Simulation summary

InB2Al3N6 (P1) | SCAN (remark: doubtful: the cells may differ in a second way, such as a distortion that only some of them made, so their differences needn't come from the stated change) | calculated band gap 3.1 eV
(10$\bar{1}$0) trigonal Pd$_{3}$PtTe$_{4}$ surface (P$\bar{3}$m1), thickness t = 10.8 Å | LDA | calculated band gap 0.0 eV
Li2GeO3 (Cmc21), (100) surface, 9.7 Å film | HSE06@PBE | calculated band gap 5.6 eV; vs expt.: bulk Li2GeO3 (Cmc21): optical gap = 6.0 eV
tetragonal Sc$_{2}$AsPO$_{8}$ (I$\bar{4}$m2) | LDA | calculated band gap 4.3 eV
(010) orthorhombic ordered W$_{0.75}$Mo$_{0.25}$ surface (Cmmm), thickness t = 6.7 Å | r2SCAN+SOC | calculated band gap 0.0 eV
orthorhombic Y$_{3}$TaO$_{7}$ (Cmcm) | PBEsol0 | calculated band gap 5.7 eV
Ge2SSe (Pmc21) | HSE06@PBE | calculated band gap 1.3 eV; vs expt.: Ge2SSe (alloy, Pnma): band gap = 1.28 eV (optical absorption)
zinc-blende InP (F-43m), (110) surface, 14.5 Å film | PBE0@PBE | calculated band gap 2.3 eV; vs expt.: bulk InP (F-43m): band gap = 1.3 eV (300 K)
(001) monoclinic molybdenum tetraphosphide surface (C2/c), thickness t = 8.2 Å | PBE | calculated band gap 0.0 eV
BiSbSe2Te (R-3m) | HSE06 | calculated band gap 0.7 eV; vs expt.: BiSbSe2Te (alloy, R-3m): band gap = 0.16 eV (300 K, onset of infrared transmittance)
monoclinic ordered HfS$_{1.25}$Se$_{0.5}$Te$_{0.25}$ (Cm) | HSE06 | calculated band gap 0.8 eV
monoclinic CaCdBr$_{4}$ (P2/m), two-dimensional crystal, 1-layer-thick film | r2SCAN+D3(BJ)-ATM | calculated band gap 4.0 eV
Ta4W2CN5 (Pm) | PBE | calculated band gap 0.0 eV
Ga3SeS2 (C2/m), sheet, 1 layer | vdW-DF-cx | calculated band gap 2.3 eV
Ta2VS6, sheet | r²SCAN | calculated band gap 0.2 eV
orthorhombic ZrNbB$_{4}$ (Immm) | PBEsol | calculated band gap 0.0 eV
(010) orthorhombic ordered Ta$_{0.5}$Nb$_{0.5}$As$_{0.5}$P$_{0.5}$ surface (Imm2), thickness t = 10.2 Å | optB88-vdW | calculated band gap 0.0 eV
(11$\bar{2}$0) trigonal Cd$_{2}$AsCl surface (P3m1), thickness t = 6.7 Å | PBE | calculated band gap 1.0 eV
trigonal Ga$_{2}$AlAs$_{2}$Sb (P3m1) | HSE06+D3(BJ) | calculated band gap 0.5 eV
lanthanum dihydride, slab cut parallel to the (111) plane, about 10 Å thick, with nitrogen in place of the outermost hydrogen | PBE | calculated band gap 0.0 eV
(110) cubic VCo$_{2}$Sn surface (Fm$\bar{3}$m), thickness t = 6.4 Å | PBE | calculated band gap 0.0 eV
LaCu2In (Fm-3m), (110) surface, 9.6 Å film | PBEsol | calculated band gap 0.0 eV
(100) orthorhombic ordered W$_{0.5}$Mo$_{0.5}$ surface (Cmmm), thickness t = 7.9 Å | rVV10 | calculated band gap 0.0 eV
WSeTe (P-3m1), sheet, 2 layers | HSE06@PBE | calculated band gap 1.6 eV
In2PAs (R3m), (11-20) surface, 8.6 Å film | HSE06 | calculated band gap 1.6 eV
Y2O3 (P21/m) | HSEsol | calculated band gap 4.3 eV; vs expt.: Y2O3 (Ia-3): band gap = 5.6 eV (approximate value)
PbSb2O6-type calcium metaantimonate (P$\bar{3}$1m) | PBE+D3 | calculated band gap 2.8 eV; vs expt.: band gap = 3.6 eV (layered structure)
(010) orthorhombic LiC surface (Immm), thickness t = 7.2 Å | HSE06@PBE | calculated band gap 3.9 eV
AuCoNi2Sn4 (P2/m) | PBE | calculated band gap 0.0 eV
SrSnP, slab cut parallel to the (001) plane, around 9 Å in thickness, indices relative to the ordered structure's axes, outermost Sn exchanged for In | HSEsol | calculated band gap 0.6 eV
tetragonal Bi$_{2}$Pd (I4/mmm) | PBE+D3(BJ) | calculated band gap 0.0 eV; vs expt.: band gap = 0 eV (a metal, no gap)
(11$\bar{2}$0) rhombohedral Cs$_{2}$FI surface (R$\bar{3}$m), thickness t = 4.8 Å | HSE06@PBE | calculated band gap 4.5 eV